{"formula": "As2O3 (arsenic trioxide)", "sg": "R3m, #160", "xc": "r2SCAN+D3(BJ)", "hole effective mass m_h* harmonically averaged over directions [m₀]": 1.168}
{"formula": "Al4 Fe2 Ir1 Rh1", "sg": "P4/mmm, #123", "case": "on the lattice of Ti4Fe2IrRh", "xc": "DFT-PBEsol", "density of states N(E) averaged over approximately E_F ± 0.2 eV [states/eV per atom]": 0.825, "DOS spin polarization near E_F [%]": -25.96, "maximum atom-resolved spin moment [μ_B]": 0.261}
{"formula": "Ca2 O4 Ti1", "sg": "I4/mmm, #139", "xc": "DFT-HSE06", "unit-cell parameter a [Å]": 3.816, "unit-cell edge length c [Å]": 11.90, "ρ_calc [g/cm³]": 3.682, "average nearest-neighbor distance [Å]": 2.019}
{"formula": "ZrMo2O8 (zirconium molybdate)", "sg": "P-3m1, #164", "case": "-2% uniaxial strain along [11-20]", "xc": "DFT-HSE06", "calculated E_g [eV]": 4.50}
{"formula": "Cu1 Sc1 Se2", "sg": "R-3m, #166", "xc": "SevenNet-0 (machine-learned potential)", "average volume per atom [A^3/atom]": 25.6}
{"formula": "LiAlO2 (lithium aluminate)", "sg": "Aem2, #39", "xc": "DFT-r2SCAN", "average volume per atom [A^3/atom]": 10.1, "experiment": "LiAlO2 (P41212): volume = 10.52 Å³/atom (diffraction)"}
{"formula": "S4 Se4 Sn3 W1", "sg": "R3m, #160", "xc": "DFT-r2SCAN", "average volume per atom [A^3/atom]": 25.2}
{"formula": "Ti1 Y5 Zn6", "sg": "Immm, #71", "xc": "DFT-r2SCAN", "density of states N(E) averaged over approximately E_F ± 0.4 eV [states/eV per atom]": 0.785, "Voigt–Reuss–Hill shear modulus [GPa]": 38.69, "polycrystalline Young's modulus (Hill) [GPa]": 98.18, "isotropic Poisson ratio (VRH)": 0.269, "longitudinal sound velocity v_l (polycrystalline) [km s⁻¹]": 4.599, "transverse elastic wave velocity in the polycrystal [km s⁻¹]": 2.586}
{"formula": "Ta8 V1", "sg": "I4/mmm, #139", "xc": "DFT-PBEsol", "density of states N(E) averaged over approximately E_F ± 0.2 eV [states/eV per atom]": 1.368}
{"formula": "Nb1 S6 W2", "sg": "Cm, #8", "xc": "GFN1-xTB (tight binding)", "average volume per atom [A^3/atom]": 16.6}
{"formula": "Fe9 Mn2 Pd1", "sg": "P4/mmm, #123", "xc": "DFT-r2SCAN", "density of states N(E) averaged over approximately E_F ± 0.4 eV [states/eV per atom]": 0.886, "DOS spin polarization near E_F [%]": 1.56, "maximum atom-resolved spin moment [μ_B]": 2.746}
{"formula": "Nb3 Ru1", "sg": "Pm-3n, #223", "case": "+1% uniaxial strain along [111]", "xc": "DFT-HSE06", "average volume per atom [A^3/atom]": 16.8}
{"formula": "15R-zinc sulfide", "sg": "R3m, #160", "case": "+2.25% shear strain between [1-100] and [11-20]", "xc": "WC", "hole effective mass m_h* harmonically averaged over directions [m₀]": 0.465, "E_strained − E_unstrained [meV atom⁻¹]": 0.952, "stress in shear [GPa]": 0.656, "experiment": "unstrained ZnS (phase not stated): hole mass = 0.59 m_e"}
{"formula": "Fe1 Nb1 Ta4", "sg": "C2/m, #12", "xc": "DFT-r2SCAN", "unit-cell parameter a [Å]": 10.32, "cell length b [Å]": 3.235, "unit-cell edge length c [Å]": 6.372, "ρ_calc [g/cm³]": 14.38, "average nearest-neighbor distance [Å]": 2.734, "angle between the a and c axes of the conventional cell [degrees]": 108.7}
{"formula": "C3 La2 V2", "sg": "C2/m, #12", "xc": "PET-OMat-S (machine-learned potential)", "heat of formation [eV atom⁻¹]": -0.34}
{"formula": "Sr2CaTi3O9", "sg": "Pm", "xc": "r2SCAN+D3(BJ)", "remark": "doubtful: it includes the strain energy of another functional's geometry", "heat of formation [eV atom⁻¹]": -3.49}